* α-Zn$_{2}$V$_{2}$O$_{7}$, (001) surface plane: r2SCAN surface energy σ 0.68 J/m²
* cubic pyrochlore Ca$_{2}$Ta$_{2}$O$_{7}$: HSE06 theoretical smallest direct gap 3.85 eV, theoretical band-gap energy (incl. SOC) 3.80 eV, calculated density 6.48 g cm⁻³, signed distance to the hull of all other phases (positive above) 14 meV atom⁻¹
* Pt$_{2}$Te$_{3}$ [R$\bar{3}$m]: optB86b-vdW mean atomic volume 24.1 Å³/atom [lab value: volume 23.54 Å³/atom (diffraction)]
* Cu3MgFe2O8 [C2/m]: r2SCANh theoretical E$_{gap}$ 0.33 eV
* Mg$_{2}$Pd$_{5}$Sb [Pbam]: r2SCAN λ⟨ω²⟩ (r2SCAN) 57 meV², r2SCAN logarithmically averaged phonon energy ħω_log 11.2 meV, μ₀H_c(0 K) 0 mT
* AuScS2 [R-3m]: Boltzmann equation in r2SCAN fraction of the phonon thermal conductivity carried by interband tunneling at room temperature (r2SCAN BTE) 1.34 %, κ$_{L}$ anisotropy (max/min) at room temperature from the r²SCAN phonon BTE 1.39, lowest directional κ$_{L}$ at room temperature (r2SCAN, phonon BTE) 6.86 W m⁻¹ K⁻¹, mean phonon Γ/ω at room temperature (r2SCAN BTE) 1.79 %, average lattice thermal conductivity at room temperature from the Boltzmann transport equation with r2SCAN 7.76 W m⁻¹ K⁻¹, mean phonon thermal conductivity κ$_{ph}$ at room temperature and 50 nm grain size calculated with the r2SCAN functional 4.3 W m⁻¹ K⁻¹
* Li$_{3}$Zn [I4/mmm]: r2SCAN+rVV10 shear modulus 11 GPa, tensile modulus 29 GPa
* NaZn$_{4}$Sb$_{3}$ [P6$_{3}$/mmc]: r2SCAN+rVV10 formation energy -0.16 eV per atom